Crystal; Symmetry; System; expt.; Functional; Remark; Result
tetragonal ordered Sn₀.₁₂₅Ge₀.₂₅Si₀.₆₂₅; P4̄2m; uniaxial strain ε = +2% along [001]; -; HSE06; -; theoretical band-gap energy 0.8 eV
tetragonal ordered AlAs₀.₈Sb₀.₂; I4̄m2; -; -; PBEsol; -; softest optical mode frequency at q = 0 (negative if unstable) 57.51 1/cm
trigonal Cs₂AgRhCl₆; P3̄m1; under biaxial strain of +2% in the (101̄0) plane; -; PBEsol; -; cell volume per atom 30 Å3/atom
orthorhombic TaWAl; Fmm2; -; -; PBEsol; -; "softest optical mode frequency at q = 0 (negative if unstable) 81.45 1/cm; λep 0.379; electronic MFP λe (T = 300 K) 6.142 nm"
orthorhombic ZrRhPdCu; Pmmm; with the lattice vectors of ZrRhPdAu; -; r2SCAN; -; "average nearest-neighbor distance 2.775 Å; average of the 12 shortest interatomic distances from the Cu site 2.849 Å"
TiAuZnAl; Pmmm; -; -; SG4; -; cell volume per atom 15 Å3/atom
ScIn2S4Br; C2/m; -; -; HSE06; -; cell volume per atom 23 Å3/atom
orthorhombic ordered Ga₀.₄Al₀.₆N; Imm2; -; -; PBEsol+D3(BJ); -; reciprocal of the direction-averaged inverse hole effective mass 0.883 m₀
hexagonal SrAuSb; P6̄m2; -; -; vdW-DF-cx; doubtful: it includes the strain energy of another functional's geometry; E_form -0.9 eV per atom
cubic Ti₃VC₄; Pm3̄m; -; -; r2SCAN; -; "D(E) averaged from about 0.4 eV below to about 0.4 eV above EF 0.285 states/eV per atom; Voigt–Reuss–Hill shear modulus 199.0 GPa; E_VRH 481.0 GPa; maximum zone-centre phonon frequency ω_max of the modelled cell 620.1 1/cm; ν_VRH 0.208; polycrystalline P-wave velocity 10.27 km s⁻¹"
Ba4Pt; Pm-3m; -; -; HSE06; -; cell volume per atom 53 Å3/atom
rhombohedral BaIrNiCu; R3m; under biaxial strain of +0.8% in the (0001) plane; -; r2SCAN; -; out-of-plane strain normal to (0001) -0.291 %
rhombohedral CsCu₂BiCl₆; R3̄; -; -; LDA; without LO-TO splitting; highest optical phonon frequency at Γ 291 1/cm
cubic ordered Cs₀.₅Rb₀.₅VN₂; F4̄3m; -; -; LDA; -; cell volume per atom 17 Å3/atom
cubic ScNbCo₄; F4̄3m; under biaxial strain of -1% in the (110) plane; -; SCAN; -; D(E) averaged from about 0.2 eV below to about 0.2 eV above EF 1.223 states/eV per atom
orthorhombic Sr₃Mg₃N₂Sb₂; Fmmm; -; -; LDA; doubtful: the cell and its end members may not have kept one structure; mixing energy relative to Sr₃NSb and Mg₃NSb in the Pm3̄m structure 55.66 meV atom⁻¹
B4 MgSe; -; under biaxial strain of +3.6% in the (112̄0) plane; unstrained MgSe (zincblende, F-43m): band gap = 4.0 eV; HSE06; -; theoretical band-gap energy 3.3 eV
ScPt7; Fm-3m; -; -; MACE-MPA-0 (machine-learned potential); -; incompressibility 215 GPa
monoclinic Ba₂Ag₅LaSe₅S; Cm; -; -; PBEsol; -; incompressibility 53 GPa
orthorhombic Hf₂CrN₃; Immm; -; -; PBEsol; -; "D(E) averaged from about 0.2 eV below to about 0.2 eV above EF 0.301 states/eV per atom; near-EF spin polarization -25.11 %; Voigt–Reuss–Hill shear modulus 148.3 GPa; E_VRH 374.6 GPa; largest atomic spin magnetic moment 2.124 μB; ν_VRH 0.263"
hexagonal Pd₂Cu₃In; P6̄2m; -; -; HISS; -; D(E) averaged from about 0.2 eV below to about 0.2 eV above EF 0.261 states/eV per atom
orthorhombic ordered Sc₀.₅Al₀.₅N; Pmmn; uniaxial strain ε = -1.5% along [100]; -; DD-RSH-CAM; -; theoretical band-gap energy 2.2 eV
tetragonal Al₂SiTe; I4̄2d; +0.75% [001]/[100] shear strain; -; PET-OMat-S (machine-learned potential); -; "strain energy 0.137 meV atom⁻¹; τ 0.242 GPa"
MgAg2Al2; C2/m; +3.6% biaxial strain in the (001) plane; -; LDA; doubtful; strain energy 14.16 meV atom⁻¹
tetragonal ordered AlP₀.₂₅As₀.₅Sb₀.₂₅; P4̄2m; uniaxial strain ε = -1.2% along [110]; -; DSH; -; theoretical band-gap energy 1.3 eV
tetragonal RbCaH₂F; P4/mmm; -; -; WC; -; average electron effective mass 0.48 m₀
hexagonal InS; P6̄m2; -; InS (Pnnm): formation enthalpy = -138.1 kJ/mol (298.15 K); PBEsol+D3; doubtful: it includes the strain energy of another functional's geometry; E_form -0.6 eV per atom
1T-NbS₂; -; -; NbS2 (P63/mmc): band gap = 0 eV (a metal, no gap); HSE06+D3(BJ); -; theoretical band-gap energy 0.0 eV
BaLu2Ag3; P4/mmm; -; -; HSE06; -; D(E) averaged from about 0.2 eV below to about 0.2 eV above EF 0.645 states/eV per atom
InAl3PSb3; R3m; -; -; r2SCAN; without LO-TO splitting; highest optical phonon frequency at Γ 422 1/cm
hexagonal Ba₂Zn₂SiGa; P6̄m2; -; -; HSE06; doubtful: it includes the strain energy of another functional's geometry; E_form -0.4 eV per atom
hexagonal Zr₅CN₄; P6̄m2; -; -; MACE-MPA-0 (machine-learned potential); -; cell volume per atom 13 Å3/atom